{"compound": "NaFeO2", "space_group": "C2/m", "system": "+1.6% biaxial strain in the (100) plane", "experiment": "unstrained NaFeO2 (β, Pna21): ordered moment = 4.2 μB (for Fe, 290 K)", "method": "r²SCAN", "largest spin moment on one atom [μB]": 4.087}
{"compound": "thallium indium vanadium oxide (TlInV2O8)", "space_group": "P-1, no. 2", "method": "PBE+U", "largest spin moment on one atom [μB]": 0.000}
{"compound": "nickel titanium tin oxide (Ni4TiSnO8)", "space_group": "F-43m, no. 216", "method": "mBJ", "remark": "not the ground state", "largest spin moment on one atom [μB]": 1.760}
{"compound": "vanadium tin sulfide (VSnS4)", "space_group": "P3m1, no. 156", "method": "DFT-LDA", "largest spin moment on one atom [μB]": 0.994}
{"compound": "magnesium copper oxide (MgCuO2)", "space_group": "P-6m2, no. 187", "method": "WC", "remark": "doubtful", "largest spin moment on one atom [μB]": 0.217}
{"compound": "Ba2CrGaO5", "space_group": "Imma", "method": "r²SCAN", "largest spin moment on one atom [μB]": 2.860}
{"compound": "cubic CuCr2O4", "experiment": "CuCr2O4 (Fddd): ordered moment = 2.61 μB (for Cr, 2 K, neutron powder diffraction)", "method": "GGA-PBEsol", "largest spin moment on one atom [μB]": 2.166}
{"compound": "molybdenum chromium nickel phosphide (Mo4CrNiP6)", "space_group": "C2/m, no. 12", "method": "GGA-PBE", "largest spin moment on one atom [μB]": 0.000}
{"compound": "PrBiSe2Cl2", "space_group": "P4mm", "method": "PBE+D3(BJ)", "largest spin moment on one atom [μB]": 1.917}
{"compound": "mercury chromium oxide (Hg2Cr3O8)", "space_group": "P4bm, no. 100", "method": "r²SCAN", "largest spin moment on one atom [μB]": 1.240}
{"compound": "EuAuSiGe2", "space_group": "Cmmm, no. 65", "method": "PBE+U", "largest spin moment on one atom [μB]": 6.720}
{"compound": "cubic perovskite KNiF3", "space_group": "Pm-3m", "system": "-1.5% biaxial strain in the (001) plane", "experiment": "unstrained KNiF3 (cubic, Pm-3m): ordered moment = 2.2 μB (for Ni, 4.2 K)", "method": "HSE", "largest spin moment on one atom [μB]": 1.747}
{"compound": "lanthanum manganese oxide (La8Mn4O17)", "space_group": "C2, no. 5", "method": "PBE+U", "largest spin moment on one atom [μB]": 4.500}
{"compound": "lanthanum iron aluminum oxide (La3FeAl2O9)", "space_group": "P4/mmm, no. 123", "method": "SCAN", "remark": "doubtful", "largest spin moment on one atom [μB]": 2.215}
{"compound": "vanadium oxide (VO)", "space_group": "R-3m, no. 166", "system": "uniaxially strained by +1% along [0001]", "method": "PBEsol+U", "largest spin moment on one atom [μB]": 2.539}
{"compound": "MnFe2Co3", "space_group": "Cmmm", "method": "GGA-PBE", "largest spin moment on one atom [μB]": 2.975}
{"compound": "inverse Heusler Ti2CoSi", "system": "(001) in-plane biaxial strain of +2%, no out-of-plane cell relaxation", "method": "GGA-PBE", "largest spin moment on one atom [μB]": 1.153, "energy relative to the unstrained cell [meV/atom]": 9.123, "mean in-plane stress, positive in tension [GPa]": 6.388}
{"compound": "nickel copper arsenide (Ni2CuAs)", "space_group": "P-3c1, no. 165", "method": "GGA-PBE", "largest spin moment on one atom [μB]": 0.000}
{"compound": "BaCrSi3O9", "space_group": "P-6c2, no. 188", "method": "PBE+U", "largest spin moment on one atom [μB]": 2.070}
{"compound": "BaSr3Ni4F16", "space_group": "Cm", "method": "PBE+U", "largest spin moment on one atom [μB]": 1.840}
{"compound": "calcium manganese oxide (CaMn3O7)", "space_group": "R-3, no. 148", "method": "r²SCAN", "largest spin moment on one atom [μB]": 2.930}
{"compound": "ZrVS4", "space_group": "P-6m2", "system": "on the lattice of ZrMoS4", "method": "vdW-DF", "largest spin moment on one atom [μB]": 1.117}
{"compound": "barium vanadium platinum oxide (Ba6V5PtO18)", "space_group": "P1, no. 1", "method": "PBE+U", "largest spin moment on one atom [μB]": 1.810}
{"compound": "CrHfCN", "space_group": "Cm, no. 8", "method": "r²SCAN", "largest spin moment on one atom [μB]": 2.611}
{"compound": "manganese selenide (MnSe)", "space_group": "Fm-3m, no. 225", "method": "HSE", "largest spin moment on one atom [μB]": 4.397}
{"compound": "strontium magnesium vanadium oxide (Sr5MgV3O12)", "space_group": "P31m, no. 157", "method": "r²SCAN", "largest spin moment on one atom [μB]": 0.990}
{"compound": "lithium lutetium iron oxide (LiLu4FeO8)", "space_group": "Cmmm, no. 65", "method": "r²SCAN", "largest spin moment on one atom [μB]": 4.040}
{"compound": "CoI2", "system": "sheet, on the lattice of FeI2", "method": "HSE", "remark": "doubtful: the run may have ended in a false, metastable or unconverged electronic or spin state", "largest spin moment on one atom [μB]": 1.339}
{"compound": "manganese telluride (MnTe)", "space_group": "P6_3/mmc, no. 194", "system": "at p = 6 GPa", "experiment": "MnTe (NiAs type, P63/mmc) at ambient pressure: ordered moment = 5 μB (for Mn)", "method": "HSEsol", "largest spin moment on one atom [μB]": 4.099}
{"compound": "manganese molybdenum oxide (Mn2Mo2O7)", "space_group": "Fdd2, no. 43", "method": "r²SCAN", "largest spin moment on one atom [μB]": 4.480}
{"compound": "CaMnAsBi", "space_group": "I4/mmm", "system": "+4.5% biaxial strain in the (001) plane, other dimensions held", "method": "r²SCAN", "largest spin moment on one atom [μB]": 4.025}
{"compound": "Ca2Mg2Fe6O13", "space_group": "Pm", "method": "r²SCAN", "largest spin moment on one atom [μB]": 4.050}